First-principles data

## TiMoS₂Te₂ [P3m1, #156], Sb_S defect (next to 3 Mo), 1-in-8 replacement
rev-vdW-DF2 results
energy of substitution: 1.85 eV

## HfSn3O8 [I-42m]
DFT-PBE results
D_calc: 7.774 g/cm3
mean nearest-neighbour distance: 2.036 Å
unit cell dimension a: 5.095 Å
unit cell dimension c: 10.90 Å
average distance d_avg from Hf to the 4 nearest atoms: 2.098 Å
average distance d_avg from Sn to the 4 nearest atoms: 2.038 Å

## In₂Te₃ [R3̄m, #166], atomically thin sheet, 1 monolayer
PBE+D3(BJ) results
vacuum work function: 5.28 eV

## SnPtS₄ [P2/m, #10], atomically thin sheet, 2-layer stack
HSE06@PBE results
calculated energy gap: 2.02 eV

## TiCoSi [Pnma], (010) surface, 5.5 Å film
DFT-PBEsol results
DOS within ~0.2 eV of EF: 0.771 states/eV per atom

## (0001) RuIr₂ surface [P3̄m1, #164], 13.4 Å thick layer
DFT-PBEsol results
remark: doubtful: it includes the strain energy of another functional's geometry
γ_surf: 2.45 J/m²

## AlBP₂ [P4̄m2, #115], Bᵢ⁰ defect, 32-atom supercell
PBE+D3(BJ) results
total magnetization of the cell: 1 Bohr magnetons
maximum local spin moment: 0.394 Bohr magnetons

## Mg₄HfN₄ [P4̄3m, #215], Nᵢ⁰ defect, pure-element reservoirs, 36-atom supercell
MACE-MPA-0+D3(BJ) (machine-learned potential) results
ΔEf: 1.34 eV

## MnAlO3 [P-1], Zn substituting for Mn, 1 in 6
DFT-PBE results
total magnetization of the cell: 3 Bohr magnetons
maximum local spin moment: 3.122 Bohr magnetons

## CoFe, (001)-oriented film, ~8 Å thick ({110} of the parent cubic lattice)
DFT-PBE results
vacuum work function: 4.87 eV

## ordered W₀.₅Mo₀.₅Se₂ [P6̄m2, #187], Mo_Se⁰ defect (next to 3 W), 24-atom supercell
rVV10 results
total magnetization of the cell: 2 Bohr magnetons
maximum local spin moment: 1.333 Bohr magnetons

## Cu2SSe [P3m1], Sb substituting for Se (site 3 of 3), 16.7% Sb
DFT-PBE results
unit cell dimension a: 3.873 Å
unit cell dimension c: 17.36 Å
average bond length at the dopant site (5 nearest neighbors): 2.618 Å
volume change per atom: 0.745 %

## fcc Ti, V_Ti⁰ defect, pure-element reservoirs, 27-atom supercell
PET-OMAD-S (machine-learned potential) results
ΔEf: 1.62 eV
measured: Ti (P63/mmc): vacancy formation energy 1.27 eV

## AuCu₃Sn₄ [P3̄m1, #164]
DFT-PBE results
volume per atom: 20.4 A^3/atom

## ordered GaAs₀.₇₅Sb₀.₂₅ [R3m, #160], V_Ga⁰ defect (site 3 of 4), pure-element reservoirs, 32-atom supercell
DFT-PBE results
ΔEf: 2.65 eV

## (001) TiGeO₄ surface [P2₁/c, #14], 4.9 Å thick layer
DFT-PBEsol results
γ_surf: 1.05 J/m²

## (100) PdNi surface [Pmmn, #59], 5.4 Å thick layer
EAM (force field) results
γ_surf: 1.81 J/m²

## zinc-blende AlN
DFT-PBE results
unit cell dimension a: 4.401 Å
measured: a = 4.38 Å (zincblende)

## (001) MoNi surface [P4/nmm, #129], 10.9 Å thick layer
DFT-PBE results
mean nearest-neighbour distance: 2.511 Å
height difference between the highest and lowest nuclei in the film: 9.211 Å
shortest interatomic distance d_min: 2.448 Å

## ordered Ba₀.₁Sr₀.₁Ca₀.₈ [P4/m, #83]
DFT-PBEsol results
unit cell dimension a: 8.772 Å
unit cell dimension c: 5.621 Å

## 1T-TiS₂, Sc_Ti defect, doped with 25% scandium and biaxially strained by +3% in the (0001) plane
r2SCAN+rVV10 results
DOS within ~0.4 eV of EF: 0.229 states/eV per atom

## Al3BN4, sheet
PBE+D3 results
conduction band minimum below the vacuum level: 2.04 eV

## Ba₂ZrSnO₆ [Fm3̄m, #225]
DFT-HSE06 results
calculated energy gap: 6.16 eV
measured: BaZr0.5Sn0.5O3 (alloy, Pm-3m): band gap 4.2 eV (UV-vis diffuse reflectance at room temperature)

## ordered Sr₀.₅Ca₀.₅CO₃ [R3̄, #148]
DFT-PBEsol results
mean high-frequency relative permittivity: 2.739
isotropically averaged refractive index n(λ → ∞): 1.655
extraordinary minus ordinary refractive index: -0.185

## MnCo3 [Pm-3m], (111) surface, 3.9 Å film
vdW-DF-C09 results
remark: doubtful
vacuum work function: 5.06 eV

## Sb₄As₃Br₃ [P1̄, #2]
DFT-r2SCAN results
DOS within ~0.4 eV of EF: 0.172 states/eV per atom

## MgZn5O6 [Cm]
DFT-PBE results
modulus of rigidity (Hill average): 42.39 GPa
polycrystalline Young's modulus (Hill): 114.4 GPa
polycrystalline Poisson's ratio ν (Hill average): 0.349

## CdHgTe2 [P3m1], (11-20) surface, 9.2 Å film
DFT-PBEsol results
conduction band minimum below the vacuum level: 4.02 eV

## (0001) MnCo₂ surface [P3̄m1, #164], 11.9 Å thick layer
DFT-r2SCAN results
remark: doubtful
DOS within ~0.2 eV of EF: 1.498 states/eV per atom

## SnSSe [P3m1, #156]
DFT (LDA) results
calculated minimum vertical band gap: 0.748 eV

## MgSn₅O₆ [Pm, #6], atomically thin sheet, 1 monolayer
PBE+D3(BJ) results
CBM effective mass: 1.01 m0

## K4Br3Cl [Im-3m], neutral Br vacancy, 32-atom cell
DFT-r2SCAN results
calculated largest gap near EF: 3.940 eV
calculated HOMO-LUMO energy gap ΔEHL: 0.516 eV